compound; space group; system; experimental value; functional; remark; result
CuCoAl2; Fm-3m; on the lattice of IrCoAl2; -; r2SCAN; doubtful; lowest zone-center optical phonon frequency (negative if imaginary) 158.7 1/cm
CSi3; P-4m2; pressurized to 3 GPa; -; Tersoff (force field); -; lowest zone-center optical phonon frequency (negative if imaginary) 331.9 1/cm
Zn3Mg3N4; P2/m; -; -; PBE; -; "polycrystalline transverse sound velocity 3.048 km/s; Θ_D (elastic) 439.0 K"
CaHgBi; P-62m; -; -; PBE; doubtful: it includes the strain energy of another functional's geometry; E_f -0.54 eV per atom
CaPt5; P6/mmm; biaxial ε_∥ = +1%, (11-20) plane; -; PBEsol; -; "DOS near E_F (about ±0.2 eV) 0.594 states/eV per atom; total energy per atom referenced to zero strain 3.926 meV per atom; mean biaxial stress (tension positive) 3.562 GPa"
B2 CoFe; Pm-3m; -; -; PBEsol; -; Θ_D (elastic) 504.6 K
Sn2N2S; Immm; -; -; PBEsol; doubtful; DOS near E_F (about ±0.2 eV) 0.010 states/eV per atom
Na2ZnHfO4; C2/m; -; -; PBE; -; E_f -2.35 eV per atom
gamma-molybdenum monocarbide; P-6m2; -; -; MACE-MPA-0 (machine-learned potential); -; atomic volume 10.3 Å3/atom
MnPdPtNi; Pmmm; at 8 GPa; -; LDA; -; total magnetic moment per atom 1.14 μB per atom
WMoSe3Te; P3m1; -3% uniaxial strain along [1-100]; -; PBE+D3(BJ); -; atomic volume 20.4 Å3/atom
Ti2AgCu; P4mm; -; -; EAM (force field); doubtful: it relaxed to a cell whose proportions differ from the given one's by over 8%; atomic volume 16.4 Å3/atom
Ta5N6; P63/mcm; -; -; PBEsol; doubtful; DOS near E_F (about ±0.4 eV) 0.274 states/eV per atom
MgSnAs2; R3m; uniaxial strain ε = -1.5% along [0001]; -; SCAN; doubtful; DOS near E_F (about ±0.2 eV) 0.048 states/eV per atom
TaFePb2Si2; C2/m; -; -; PBEsol; -; total magnetic moment per atom 0.36 μB per atom
ordered Si0.5Ge2.5N4; Pm; +0.75% [010]/[001] shear strain; -; PBE; doubtful; directionally averaged hole effective mass (harmonic mean) 8.399 mₑ
B3 beryllium selenide; -; uniaxial strain ε = -3.6% along [111]; unstrained BeSe (F-43m): electronic permittivity = 6.1; PBE+D3(BJ); -; "lowest zone-center optical phonon frequency (negative if imaginary) 527.1 1/cm; average high-frequency dielectric constant 6.110; directionally averaged long-wavelength refractive index 2.472; birefringence (n_e − n_o) -0.027"
Sc2Ge2Se5; P-3m1; -; -; LDA; -; atomic volume 22.2 Å3/atom
In2AlAs2Sb; Imm2; biaxial ε_∥ = +1.2%, (010) plane; -; PET-OMat-S (machine-learned potential); -; atomic volume 30.2 Å3/atom
MoRuN2; P3m1; pressurized to 10 GPa; -; PBEsol; -; atomic volume 9.6 Å3/atom
cubic SrHfO3; Pm-3m; -; band gap = 6.1 eV (cubic perovskite); HSE06; -; calculated bandgap 4.87 eV
ordered Ta0.5Nb0.5C; P-6; -; -; PBE; -; calculated bandgap 0.00 eV
ordered ZnS0.2Se0.4Te0.4; R3m; -; -; PET-MAD-S 1.6 (machine-learned potential); -; lowest zone-center optical phonon frequency (negative if imaginary) 34.15 1/cm
ZrMoS4; P-6m2; -; -; LDA; -; atomic volume 18.9 Å3/atom